{"formula": "RuCoAl2", "sg": "Fm-3m", "case": "-0.8% uniaxial strain along [111]", "xc": "DFT (PBEsol)", "V/N [Å³ per atom]": 12.2}
{"formula": "rutile CoF₂", "xc": "SevenNet-0 (machine-learned potential)", "V/N [Å³ per atom]": 12.1, "measured": "volume = 11.68 Å³/atom (293 K, diffraction)"}